First-principles data

ScInO3 (R3c, rhombohedral) (biaxially strained by +1% in the (0001) plane) was studied in GGA-PBEsol, where its lattice parameter a equals 5.455 Å, its c equals 14.26 Å, its ρ_calc equals 5.632 g/cm3, its mean distance to the closest neighbouring atom equals 2.081 Å, its shortest center-to-vertex distance in the O coordination polyhedron equals 2.067 Å and its longest O–X distance (X = first-shell neighbor) equals 2.279 Å. Hf3NbS8 (P2/m, monoclinic) (uniaxial strain ε = +1.5% along [010]) was studied in PBE+D3(BJ), where its atomic volume equals 21 Å3/atom. Within GFN1-xTB (tight binding), Ti4CN3 (Pm-3m, cubic) is found to have an incompressibility of 246 GPa. Within r²SCAN, NbTiS4 (Pmn21, orthorhombic) is found to have a near-Fermi-level density of states (DOS, window half-width ≈ 0.4 eV) of 0.433 states/eV per atom. PbSi3C2Ge2 (P3m1, trigonal) was studied in PET-MAD-S 1.6 (machine-learned potential), where its elastic stiffness constant C44 equals 34.69 GPa, its Poisson's ratio (Hill) equals 0.280, its speed of sound (longitudinal, polycrystalline) equals 5.251 km s⁻¹, its polycrystalline shear wave velocity equals 2.905 km s⁻¹ and its θD^el equals 369.8 K. TiAl (R-3m, rhombohedral) was studied in LDA, where its atomic volume equals 16 Å3/atom. Within GGA-PBE, Sc3BN4 (I4/mmm, tetragonal) is found to have an atomic volume of 11 Å3/atom. Within r²SCAN, Pb2STe (Pmm2, orthorhombic) (biaxially strained by +1.5% in the (100) plane) is found to have a reciprocal of the direction-averaged inverse hole effective mass of 0.145 m_0, a strain-induced change in total energy of 2.977 meV atom⁻¹ and an average in-plane normal stress (+ tensile, − compressive) of 1.004 GPa. Within TPSS, a sheet of SnBiInTe4 (+1.5% biaxial strain in its plane) (remark: doubtful) is found to have a VBM depth below vacuum of 5.0 eV. Na3PaF8 (I4/mmm, tetragonal) (uniaxial strain ε = +1.2% along [001]) was studied in r²SCAN, where its lattice parameter a equals 5.411 Å, its c equals 10.95 Å, its ρ_calc equals 4.684 g/cm3, its mean distance to the closest neighbouring atom equals 2.258 Å, its shortest center-to-vertex distance in the Pa coordination polyhedron equals 2.209 Å and its longest Pa–X distance (X = first-shell neighbor) equals 2.209 Å. When unstrained Na3PaF8 (tetragonal, I4/mmm) is measured, a = 5.487, c = 10.89 Å. HfNb2N3 (I4/mmm, tetragonal) was studied in r²SCAN, where its near-Fermi-level density of states (DOS, window half-width ≈ 0.2 eV) equals 0.372 states/eV per atom. Within LDA, TiPt4Te6Se4 (P3m1, trigonal) (biaxially strained by -1.2% in the (0001) plane) is found to have a near-Fermi-level density of states (DOS, window half-width ≈ 0.4 eV) of 0.399 states/eV per atom. Within vdW-DF-C09, tetragonal CrB (I41/amd, tetragonal) (applied [110]–[001] shear of +6.75%) is found to have a near-Fermi-level density of states (DOS, window half-width ≈ 0.2 eV) of 0.544 states/eV per atom. Within vdW-DF-cx, Zn2NI (P3m1) (remark: doubtful: the gap is so narrow that the bands may be inverted) is found to have a reciprocal of the direction-averaged inverse hole effective mass of 0.129 m_0. MoIr (R-3m, rhombohedral) was studied in GGA-PBEsol, where its atomic volume equals 15 Å3/atom. Experiment gives MoIr (Pmma) a volume of 14.64 Å³/atom (diffraction). Cd5Se2Te3 (I-4m2, tetragonal) (applied [110]–[001] shear of +1.2%) was studied in HSE06, where its calculated energy band gap equals 1.4 eV. In experiments on unstrained CdSe0.4Te0.6 (alloy), the band gap is 1.32 eV (minimum of gap versus composition). Within revPBE, CaLaRu2O6 (Fm-3m, cubic) is found to have a formation energy from the elements of -1.7 eV per atom. GaSnB2 (R-3m, rhombohedral) (P = 7.5 GPa) was studied in GGA-PBEsol, where its near-Fermi-level density of states (DOS, window half-width ≈ 0.2 eV) equals 0.367 states/eV per atom and its mean Fermi speed equals 11.95 10⁵ m/s. Sm2Ru15Co2 (R-3m, rhombohedral) was studied in GGA-PBE, where its atomic volume equals 16 Å3/atom. Within HSE06@PBE, a 2D slab of Mo2SeS3 (uniaxial ε = +2.4% along the shortest lattice translation) is found to have a calculated energy band gap of 2.2 eV. GeSn2C2 (R3m, rhombohedral) was studied in PET-OMat-S (machine-learned potential) (remark: doubtful: it includes the strain energy of another functional's geometry), where its formation energy from the elements equals 0.7 eV per atom. Within GGA-PBE, PtPdSi (F-43m, cubic) is found to have a softest optical mode frequency at q = 0 (negative if unstable) of 167.2 cm⁻¹. Within PET-OMat-S (machine-learned potential), cubic CsGeCl3 is found to have an incompressibility of 27 GPa. LiMg2Sn (Cm, monoclinic) was studied in LDA, where its shortest center-to-vertex distance in the Mg coordination polyhedron equals 3.016 Å and its longest Mg–X distance (X = first-shell neighbor) equals 3.328 Å.